Calculated properties

Within PET-MAD-S 1.6 (machine-learned potential), Na6SbBi [P-6m2] (+1% uniaxial strain along [1-100]) is found to have an average volume per atom of 30.0 Å3/atom. Within GGA-PBE, LaKSTe [R3m] (remark: without LO-TO splitting) is found to have a highest-frequency Γ mode without LO–TO splitting of 197 cm^-1. RuCoNi [P21/m] (+1% biaxial strain in the (100) plane) was studied in vdW-DF2, where its total magnetic moment per atom equals 0.53 μB per atom. Within GGA-PBEsol, Na2AlBC2 [P-6m2] (remark: doubtful) is found to have a formation energy of 0.40 eV per atom. BaCaF2Cl2 [R3m] was studied in PBE+D3 (remark: without LO-TO splitting), where its highest-frequency Γ mode without LO–TO splitting equals 298 cm^-1. Within GGA-PBEsol, SnPbNa2 [P63/mmc] is found to have a formation energy of -0.13 eV per atom. Within MACE-MPA-0+D3(BJ) (machine-learned potential), HgSrPBr [Pmm2] (ε_[010] = +2%, uniaxial) is found to have a strain energy Es of 3.130 meV per atom and a uniaxial stress (+ tensile, − compressive) of 1.616 GPa. As measured, GaN (P63mc) has a highest zone-centre phonon of 692 cm⁻¹ (300 K, inelastic x-ray scattering). Within r²SCAN, wurtzite gallium(III) nitride (remark: without LO-TO splitting) is found to have a highest-frequency Γ mode without LO–TO splitting of 697 cm^-1. When HfO2 (phase not stated) is measured, the formation enthalpy is -1113.7 kJ/mol. Within GGA-PBE, hafnium dioxide [C2/m] is found to have a formation energy of -3.50 eV per atom. Within PBE+D3(BJ), ordered InSe0.5S0.5 [P-6m2] is found to have a lowest optical phonon frequency at Γ (imaginary shown as negative) of 21.38 cm^-1. In5BN6 [P31m] was studied in r²SCAN, where its electron effective mass m* equals 0.06 m0. Experimentally, HgTe (F-43m) has a Poisson's ratio of 0.344 (isotropic average of measured elastic constants), a longitudinal speed of sound of 2.76 km/s (298 K) and a Debye temperature of 142.8 K (from elastic constants, limit T to 0 K). Within GGA-PBEsol, wurtzite HgTe [P63mc] is found to have an elastic stiffness c44 of 11.48 GPa, a νH of 0.351, a polycrystalline P-wave velocity of 2.762 km/s, a transverse elastic wave velocity in the polycrystal of 1.322 km/s and a Debye temperature from elastic constants of 135.9 K. Within PBE+U, Cd2FeNi3O8 [R-3m] is found to have an a-axis lattice constant of 6.174 Å and a unit cell dimension c of 14.99 Å. Zn3Na2Te4 [P-43m] (+1% (111) biaxial strain, out-of-plane dimension fixed) was studied in DFT-LDA, where its direction-averaged hole mass mh (harmonic mean) equals 0.227 m0, its strain energy Es equals 1.138 meV per atom and its mean in-plane normal stress in the tension-positive convention equals 0.775 GPa. When MgTiO3 (R-3) is measured, the volume is 10.25 Å³/atom (diffraction). ilmenite magnesium metatitanate was studied in GGA-PBEsol, where its average volume per atom equals 10.2 Å3/atom. Within DFT-LDA, Na2ThF6 [P-62m] is found to have a theoretical direct band gap of 6.832 eV. ordered Sn0.25Si0.75O2 [Immm] was studied in PBE0@PBE, where its theoretical direct band gap equals 6.312 eV. Within DFT-LDA, ordered NbAs0.5P0.5 [Imm2] ((001) in-plane biaxial strain of -0.75%) is found to have a N(E) within ~0.2 eV of EF of 0.176 states/eV per atom, a strain energy Es of 2.252 meV per atom and a mean in-plane normal stress in the tension-positive convention of -2.815 GPa. Within GGA-PBEsol, ordered Mg0.25Zn0.75S [P3m1] (ε_[0001] = -3.6%, uniaxial) is found to have a static εr of 8.3. Within PET-MAD-S 1.6 (machine-learned potential), ordered In0.8Al0.2P [R3m] is found to have an average volume per atom of 24.6 Å3/atom. Experimentally, BiFeO3 (perovskite) has a saturation moment per atom of 0.01 μB (in a saturating field, 5 K, weak ferromagnetism of canted antiferromagnet, epitaxial film, SQUID magnetometry). Within GGA-PBEsol, α-BFO ((0001) in-plane biaxial strain of +1%) is found to have a total magnetic moment per atom of 0.00 μB per atom. ordered PtSn0.5Si0.5 [Pmn21] ((001) in-plane biaxial strain of -2%) was studied in r²SCAN, where its a-axis lattice constant equals 3.529 Å, its b equals 6.163 Å, its unit cell dimension c equals 6.235 Å, its mass density equals 13.15 g/cm³, its average nearest-neighbour interatomic distance equals 2.540 Å and its distance from platinum to the closest atom in its first coordination shell equals 2.454 Å. Within PBE+D3(BJ), Hf3S4Se2 [P3m1] is found to have a mass density of 6.759 g/cm³, an average nearest-neighbour interatomic distance of 2.569 Å, an a-axis lattice constant of 3.642 Å and a unit cell dimension c of 17.57 Å. Within GGA-PBEsol, Cu2NiPbS4 [I-4] (remark: without LO-TO splitting) is found to have a highest-frequency Γ mode without LO–TO splitting of 336 cm^-1. SnBi2PbO6 [R32] was studied in GGA-PBEsol, where its mass density equals 8.410 g/cm³, its average nearest-neighbour interatomic distance equals 2.134 Å, its a-axis lattice constant equals 6.088 Å, its unit cell dimension c equals 15.50 Å and its mean distance d_avg of the 6 nearest atoms from the Bi site equals 2.360 Å. Ir5B4 [P63/mmc] was studied in PET-OMAD-S (machine-learned potential), where its average volume per atom equals 11.0 Å3/atom. Within GGA-PBE, NbTaSc2O8 [P2] (ε_[001] = -2.25%, uniaxial) is found to have a strain energy Es of 3.907 meV per atom and a uniaxial stress (+ tensile, − compressive) of -4.647 GPa. Ge2SbGaTe5 [P3m1] (-1.6% biaxial strain in the (0001) plane) was studied in rev-vdW-DF2, where its N(E) within ~0.2 eV of EF equals 0.335 states/eV per atom, its strain energy Es equals 3.348 meV per atom and its mean in-plane normal stress in the tension-positive convention equals -1.176 GPa. Within GGA-PBEsol, vanadium(II) selenide [Cmcm] is found to have a maximum spin magnetic moment on a single atom of 2.078 μB. In experiments on CsI (cubic, Pm-3m), the Young's modulus is 18 GPa (polycrystal, 293 K). Within SCAN, rocksalt caesium iodide is found to have an E_Hill of 12.21 GPa and an elastic stiffness c11 of 25.18 GPa. Within PBE+D3(BJ), a sheet of ordered In0.5Ga0.5Se is found to have a theoretical band gap of 1.64 eV. 2H delafossite silver cobaltite ((0001) in-plane biaxial strain of +0.75%) was studied in GGA-PBEsol, where its average volume per atom equals 10.8 Å3/atom.